Q: What does r2SCAN, from the optical spectrum give for TbOsGa₃ (space group Pm3̄m)?
A: The ωp,intra is 3.56 eV.

Task: estimate the r2SCAN0 result for In₄SnSe₄ (space group Pa3̄).
Answer: calculated energy band gap 2.6 eV
Experimentally, it has a band gap of 1.6 eV (powder, diffuse reflectance UV-visible spectroscopy).

Q: What does vdW-DF-cx give for Cs₂GeAs₂ (space group Ibam)?
A: The ΔHf is -0.5 eV per atom.

Task: estimate the r2SCAN+rVV10 result for Zn3SeS2 (space group Cc).
Answer: ΔHf -0.9 eV per atom

Q: What does r2SCAN+rVV10 give for X2-yttrium monosilicate(312̄) (remark: perhaps lowered by a distortion)?
A: The surface energy σ is 1.5 J/m^2.

Q: What does r2SCAN+U with independent particles and r2SCAN+U's gap, where absorption reaches 1 per μm give for ZnCo3Fe8O16 (space group P1) (remark: by direct transitions alone, 0.45 eV above the indirect gap)?
A: The threshold energy hν for an absorption coefficient of 1 per micron is 2.04 eV.

Task: estimate the r²SCAN result for Sr₃In₂P₄ (space group Pnnm).
Answer: ΔHf -1.0 eV per atom

Task: estimate the r2SCAN+rVV10 result for InGa₂Sb₃(010) (space group Cc).
Answer: ionization potential (IP) 4.7 eV